{"compound": "Co6Pd", "space_group": "C2/m, no. 12", "method": "MEAM (force field)", "bulk modulus K [GPa]": 227}
{"compound": "Ta2NbN3", "space_group": "P-62c, no. 190", "method": "PBEsol", "bulk modulus K [GPa]": 319}
{"compound": "CdHgSTe", "space_group": "R3m, no. 160", "system": "(11-20) surface plane, t_film = 6.6 Å", "method": "LDA", "ionisation energy [eV]": 5.6}
{"compound": "GaP (gallium(III) phosphide)", "system": "(110) surface plane, t_film = 5.8 Å", "method": "r2SCAN", "average nearest-neighbor distance ⟨dNN⟩ [angstrom]": 2.335, "vertical distance between the film's topmost and bottommost nuclei [angstrom]": 4.252, "shortest interatomic distance [angstrom]": 2.318}
{"compound": "Hf2ZrS4TeSe", "space_group": "Cm, no. 8", "method": "PBE+D3(BJ)", "hole effective mass (harmonic mean over directions) [mₑ]": 0.423, "isotropic shear modulus μ (Hill approximation) [GPa]": 24.11, "VRH Young's modulus [GPa]": 58.16, "highest Γ-point phonon frequency of the simulation cell [1/cm]": 310.4, "alloy formation enthalpy from the C2/m parent compounds Hf2ZrS4Se2 and Hf2ZrS4Te2 [meV per atom]": 2.955, "polycrystalline Poisson's ratio ν (Hill average)": 0.206}
{"compound": "Al2GaP2As", "space_group": "P3m1", "system": "(11-20) surface, 7.8 Å film", "method": "r2SCAN", "average nearest-neighbor distance ⟨dNN⟩ [angstrom]": 2.347, "vertical distance between the film's topmost and bottommost nuclei [angstrom]": 6.535, "shortest interatomic distance [angstrom]": 2.312}
{"compound": "GaS (gallium(II) sulfide)", "space_group": "R-3m, no. 166", "system": "2D slab, 3L", "method": "PBE+D4", "calculated smallest direct gap [eV]": 1.791, "experiment": "GaS (3-layer polytype, R-3m): band gap 2.55 eV (film, room-temperature photoluminescence)"}
{"compound": "Al2CoCu", "space_group": "P4/mmm, no. 123", "system": "(110) surface plane, t_film = 6.0 Å", "method": "LDA", "electronic density of states near the Fermi level (within about 0.2 eV) [states/eV per atom]": 0.589}
{"compound": "Ga3SeS2", "space_group": "C2/m, no. 12", "system": "2D slab, layer number N = 1", "method": "HSE06@PBE", "electron affinity (EA) [eV]": 3.5}
{"compound": "SnGeS2", "space_group": "Pmc21", "system": "sheet, 2 layers", "method": "HSE06@PBE", "calculated smallest direct gap [eV]": 2.011}
{"compound": "YScIn2N4", "space_group": "R-3m, no. 166", "system": "Sc-site Ga (GaSc), substitution level 1/4", "method": "r2SCAN", "ΔE_sub [eV]": 4.6}
{"compound": "Cd3Zn3S5Te", "space_group": "P3m1, no. 156", "system": "neutral Zn-on-Cd antisite defect (ZnCd) (site 3 of 3), 36 atoms/cell", "method": "PBE", "average displacement of first-nearest-neighbor atoms away from the defect site [angstrom]": -0.147, "largest displacement magnitude among host-lattice atoms [angstrom]": 0.187}
{"compound": "H2CdO2", "space_group": "P-3m1", "method": "PBE+D3(BJ)", "average electron effective mass [mₑ]": 0.31}
{"compound": "Sn4S5Te2Se", "space_group": "Cm, no. 8", "method": "SevenNet-l3i5 (machine-learned potential)", "isotropic shear modulus μ (Hill approximation) [GPa]": 13.01, "VRH Young's modulus [GPa]": 33.83, "highest Γ-point phonon frequency of the simulation cell [1/cm]": 276.2, "alloy formation enthalpy from the Cm parent compounds Sn4S5Se3 and Sn4S5Te3 [meV per atom]": 5.759}
{"compound": "Fe3Ni2", "space_group": "R-3m, no. 166", "system": "(0001) surface plane, t_film = 4.1 Å", "method": "MACE-MPA-0 (machine-learned potential)", "γ_surf [J m-2]": 2.2}
{"compound": "AlIn2Ga2P5", "space_group": "I-4m2, no. 119", "method": "PBE", "calculated Eg [eV]": 1.1}